| compound | symmetry | case | measured | method | result |
|---|---|---|---|---|---|
| Na2O | P-3m1 | - | Na2O (Fm-3m): volume 14.25 Å³/atom (diffraction) | r2SCAN | average volume per atom 18.4 A^3/atom |
| SrCaAg2As2 | P-3m1 | (11-20) surface, 6.7 Å film | - | r2SCAN+rVV10 | CBM depth below vacuum 3.96 eV |